First-principles data

With HSE06, we obtain for hexagonal PdTiNi2Ge2 [P-6m2] (lattice parameters set to PdCoNi2Ge2 values) a calculated band-gap energy of 0.0 eV.
Experiment gives unstrained TiCr2 (P63/mmc) a volume of 14.05 Å³/atom (diffraction). With PBEsol, we obtain for TiCr2 [Fd-3m] (+1.2% uniaxial strain along [111]) a V/N of 13 Å³ per atom.
With r2SCAN, we obtain for rhombohedral In4Al3P4Sb3 [R3m] a V/N of 27 Å³ per atom.
With PBEsol, we obtain for trigonal KMoOsO6 [P312] (remark: doubtful: two programs disagree under PBEsol) a magnetic moment per atom of 0.1 μ_B/atom.
With PET-OMat-S (machine-learned potential), we obtain for cubic Pt7In [Fm-3m] an E_form of -0.2 eV per atom.
With HSE06+D3(BJ), we obtain for trigonal TaWSn2S8 [P3m1] a calculated band-gap energy of 0.0 eV.
Calculations on monoclinic SrCaZr3O8 [Cm] with HSE06 yield a calculated band-gap energy of 5.5 eV.
Calculations on BaCrF6 [Fm-3m] (spins 120° spiral) with PBEsol yield a density of states within about 0.4 eV of the Fermi energy of 0.524 states/eV per atom and a maximum local spin moment of 1.577 Bohr magnetons.
Calculations on monoclinic CoPtNi6Si8 [Pm] (-1% equibiaxial strain in (001)) with PET-OMat-S (machine-learned potential) yield a strain-induced change in total energy of 1.745 meV per atom and an average of the two in-plane principal stresses (tension taken as positive) of -2.235 GPa.
Calculations on tetragonal MnFeZn2 [I4/mmm] (P = 3 GPa) with SevenNet-l3i5 (machine-learned potential) yield a second-order elastic constant C44 of 91.93 GPa, a Poisson's ratio (Voigt–Reuss–Hill average) of 0.357, a longitudinal sound speed in the polycrystalline material of 5.438 km/s, a polycrystalline transverse sound velocity of 2.564 km/s and an elastic Debye temperature θD of 367.5 K.
Calculations on rhombohedral Co3Ge2 [R-3m] with r2SCAN (remark: doubtful: it includes the strain energy of another functional's geometry) yield an E_form of 0.0 eV per atom.
With r2SCAN, we obtain for delta-Pd2Al3 (under uniaxial strain of -2% in the [1-100] direction) an avg. transverse strain εT of 0.553 %.
Calculations on orthorhombic FeCuGe [Cmcm] with SevenNet-0 (machine-learned potential) yield an ω_max(Γ) of the simulation cell of 209.9 cm⁻¹.
With r²SCAN+D3(BJ), we obtain for trigonal ordered Hf0.75Zr0.25S1.25Te0.75 [P3m1] (+1.6% equibiaxial strain in (0001)) a V/N of 26 Å³ per atom.
With PBEsol, we obtain for tetragonal Zr5Cu2In [I4/mmm] an E_form of -0.2 eV per atom.
When WO2 (P21/c) is measured, the formation enthalpy is -589.5 kJ/mol (298.15 K). Calculations on rutile-type tungsten(IV) oxide with TM (remark: doubtful: it includes the strain energy of another functional's geometry) yield an E_form of -1.8 eV per atom.